DFT results

## vanadium dioxide(R)
DFT-PBEsol results
volume: 9.6 Å³/atom
lab value: volume = 9.77 Å³/atom (diffraction)

## wurtzite gallium arsenide
PBE+D3(BJ) results
volume: 23.4 Å³/atom
lab value: GaAs (F-43m): volume = 22.59 Å³/atom (diffraction)